compound; symmetry; case; functional; remark; average volume per atom [Å3/atom]; lab value
InGaSb2Se2Te4; Pm; -; rVV10; -; 30.3; -
V3C2N; C2/m, no. 12; -; PBEsol; doubtful: it relaxed to a cell whose proportions differ from the given one's by over 8%; 8.6; -
SnCdSeTe; Pmn21; -; r2SCAN+rVV10; -; 27.2; -
wurtzite zinc monoselenide; P63mc, no. 186; +1% axial strain in the [1-100] direction; PBEsol; -; 22.4; unstrained ZnSe (P63mc): volume 22.39 Å³/atom (diffraction)
AlGa3O4F4; P-6m2; -; r²SCAN; -; 11.3; -
Cu2Ni; Cmcm, no. 63; -; AM05; -; 11.0; -
ordered Ta0.5Nb0.5W0.5Mo0.5; F-43m, no. 216; -; mBEEF; -; 16.3; -
B3AlP2Sb2; P3m1; -; HSE06; -; 16.9; -
TlPbTeBr; R3m, no. 160; -; vdW-DF-cx; -; 34.8; -
CsTlTeSe4; Cm, no. 8; -; MACE-MPA-0 (machine-learned potential); -; 35.4; -
TaNb3SbN3; Cm, no. 8; -; r²SCAN; -; 14.5; -
Al2Ga3BP6; Pmm2, no. 25; -; PET-MAD-S 1.6 (machine-learned potential); -; 18.7; -
HfPt3B; Pm-3m; -; MACE-MPA-0 (machine-learned potential); -; 15.6; -
HfZn3; P4/mmm, no. 123; -; HSEsol+SOC; -; 15.8; -
Nb3Mn2Pd; P4/mmm; -; r²SCAN; -; 15.0; -
α-platinic oxide; P63mc, no. 186; -2% equibiaxial strain in (0001); r2SCAN+D3(BJ); -; 11.6; -